1. orthorhombic intermetallic CoTl2 (Fddd): DFT-r2SCAN ΔE_f 0.35 eV per atom
2. Cs2TaCl6 (P-3m1): DFT-PBEsol ΔE_f -1.70 eV per atom; vs expt.: Cs2TaCl6 (Fm-3m): formation enthalpy = -1711 kJ/mol (single crystal, 298 K)
3. monoclinic intermetallic MnFe4Ni3 (C2): DFT-HSE06 (remark: doubtful: it includes the strain energy of another functional's geometry) ΔE_f -0.03 eV per atom
4. monoclinic potassium strontium cadmium telluride K2SrCd2Te4 (C2/m): DFT-HSE06 ΔE_f -1.10 eV per atom
5. tetragonal intermetallic Cr8Ir (I4/mmm): PET-OMat-S (machine-learned potential) ΔE_f 0.02 eV per atom
6. trigonal HfTiS2Se2 (P-3m1): HSE06+D3(BJ) (remark: doubtful: it includes the strain energy of another functional's geometry) ΔE_f -1.49 eV per atom
7. tetragonal intermetallic TaNbCo5Ni (P4/mmm): PET-OMat-S (machine-learned potential) ΔE_f -0.22 eV per atom
8. tetragonal intermetallic HfCo8 (I4/mmm): DFT-HSE06 (remark: doubtful: it includes the strain energy of another functional's geometry) ΔE_f -0.13 eV per atom
9. trigonal titanium aluminum oxide Ti6Al2O (P-3m1): vdW-DF-cx ΔE_f -0.92 eV per atom
10. rhombohedral calcium lanthanum zirconium oxide CaLa2ZrO6 (R-3): DFT-r2SCAN ΔE_f -3.68 eV per atom
11. Mg4CoPd2Ag (R-3m): DFT-r2SCAN (remark: not the ground state) ΔE_f -0.37 eV per atom
12. rhombohedral cesium thulium oxide CsTmO2 (R-3m): DFT-PBEsol ΔE_f -2.48 eV per atom
13. rhombohedral intermetallic Mo2CrMn3 (R-3m): DFT-PBEsol ΔE_f -0.05 eV per atom
14. tetragonal lead cadmium tin telluride PbCdSn2Te4 (I4/mmm): SCAN+rVV10 (remark: doubtful: it includes the strain energy of another functional's geometry) ΔE_f -0.27 eV per atom
15. monoclinic RuTeCl (C2/m): rev-vdW-DF2 ΔE_f -0.26 eV per atom
16. Sc4C (Cmce): DFT-PBEsol ΔE_f -0.21 eV per atom
17. Ba2La2ZnW2O12 (R-3): DFT-PBEsol ΔE_f -2.83 eV per atom
18. W2TiMoS8 (P3m1): DFT (LDA) ΔE_f -1.12 eV per atom
19. monoclinic tin lead magnesium selenide Sn4PbMgSe6 (C2/m): DFT (LDA) (remark: doubtful: it includes the strain energy of another functional's geometry) ΔE_f -0.54 eV per atom
20. trigonal Re2Se3Te (P3m1): LAK (remark: doubtful: it includes the strain energy of another functional's geometry) ΔE_f 0.03 eV per atom
21. orthorhombic platinum telluride Pt3Te2 (Cmcm): DFT-PBEsol ΔE_f -0.08 eV per atom
22. hexagonal intermetallic CrPb2 (P6222): DFT-PBEsol (remark: doubtful: it includes the strain energy of another functional's geometry) ΔE_f 0.58 eV per atom
23. rhombohedral potassium uranium fluoride KUF6 (R-3): DFT-HSE06 ΔE_f -3.69 eV per atom; vs expt.: KUF6 (C2/m): formation enthalpy = -2715 kJ/mol (298.15 K, solution calorimetry)
24. ErV2 (P6/mmm): MACE-MPA-0 (machine-learned potential) (remark: doubtful: it relaxed to a cell whose proportions differ from the given one's by over 8%) ΔE_f 0.44 eV per atom